Calculated properties

compound  symmetry  case  functional  remark  result  lab value
monoclinic C<sub>8</sub>H<sub>7</sub>NO<sub>2</sub>  P2<sub>1</sub>, No. 4  -  G0W0+BSE  -  binding energy E<sub>bind</sub> of the lowest momentum-direct exciton 2.400 eV; lowest bright exciton energy 3.662 eV  -
monoclinic In<sub>2</sub>AlF<sub>6</sub>  C2/m, No. 12  -  SevenNet-0 (machine-learned potential)  -  ΔH<sub>f</sub> -2.69 eV/atom  -
hexagonal Sc<sub>3</sub>C<sub>2</sub>Ge  P6<sub>3</sub>/mmc, No. 194  ε<sub>biax</sub> = -1.5% in the (11-20) plane  DFT-PBEsol  -  density of electronic states g(E) within roughly 0.4 eV on either side of the Fermi level 0.596 states/eV per atom; strain energy per atom 2.925 meV/atom; average in-plane stress (σ<sub>xx</sub> + σ<sub>yy</sub>)/2 (tensile > 0) -2.361 GPa  -
rhombohedral IrRh<sub>2</sub>CoAl<sub>4</sub>  R-3m, No. 166  -  DFT-HSE06  doubtful: it includes the strain energy of another functional's geometry  ΔH<sub>f</sub> -1.08 eV/atom  -
monoclinic Li<sub>2</sub>SnGeS<sub>4</sub>  Cm, No. 8  ε<sub>biax</sub> = -1.5% in the (100) plane  DFT-PBEsol  -  calculated direct band gap 1.944 eV  -
triclinic Cu<sub>3</sub>AgNb<sub>4</sub>O<sub>12</sub>  P1, No. 1  at a pressure of 2.5 GPa  DFT-PBEsol  -  electron band mass 0.97 m0  -
orthorhombic C<sub>3</sub>H<sub>20</sub>N<sub>4</sub>S<sub>10</sub>  Fmm2, No. 42  at a pressure of 1.5 GPa  r2SCAN+rVV10  -  volume 12.2 Å³/atom  -
tetragonal HfNi<sub>2</sub>Al<sub>5</sub>  I4/mmm, No. 139  ε<sub>biax</sub> = -4.5% in the (001) plane  optB88-vdW  -  density of electronic states g(E) within roughly 0.2 eV on either side of the Fermi level 0.271 states/eV per atom; strain energy per atom 46.84 meV/atom; average in-plane stress (σ<sub>xx</sub> + σ<sub>yy</sub>)/2 (tensile > 0) -12.49 GPa  -
trigonal Ni<sub>2</sub>Au  P-3m1, No. 164  -  AM05  -  density of electronic states g(E) within roughly 0.2 eV on either side of the Fermi level 1.573 states/eV per atom; mean magnitude of the group velocity on the Fermi surface 2.215 10⁵ m/s; spin polarization near the Fermi level -76.42 %; maximum atom-resolved spin moment 0.671 Bohr magnetons  -
monoclinic Sn<sub>4</sub>Cd<sub>2</sub>S<sub>3</sub>Te<sub>3</sub>  Pm, No. 6  lattice fixed to that of Sn<sub>4</sub>Ge<sub>2</sub>S<sub>3</sub>Te<sub>3</sub>  DFT-PBEsol  -  mean nearest-neighbour distance 2.825 Å; mean bond length between the Cd site and its 6 nearest neighbours 2.900 Å  -
cubic TaFe<sub>4</sub>Au  F-43m, No. 216  -  DFT-r2SCAN  doubtful  lowest zone-center optical phonon frequency (negative if imaginary) 111.1 cm^-1  -
monoclinic barium metatantalate  C2/m, No. 12  -  DFT-PBEsol  -  electron band mass 1.05 m0  -
tetragonal CuGa<sub>2</sub>PS<sub>2</sub>  I-4m2, No. 119  -  AM05  -  orientationally averaged effective hole mass (harmonic average) 0.302 m0  -
β-iron disilicide  -  ε<sub>biax</sub> = -2% in the (010) plane  mTASK  -  orientationally averaged effective hole mass (harmonic average) 0.289 m0  unstrained FeSi2 (Cmce): hole mass = 0.9 m_e (multi-band fit to Udono's measured conductivity)
triclinic C<sub>16</sub>H<sub>4</sub>Cl<sub>4</sub>N<sub>4</sub>  P-1, No. 2  -  r2SCAN+D3(BJ)  -  volume 12.5 Å³/atom  volume = 12.89 Å³/atom (296 K, diffraction)
monoclinic Cd<sub>2</sub>Ge<sub>3</sub>  C2/m, No. 12  -  PET-OMat-S (machine-learned potential)  -  ΔH<sub>f</sub> 0.23 eV/atom  -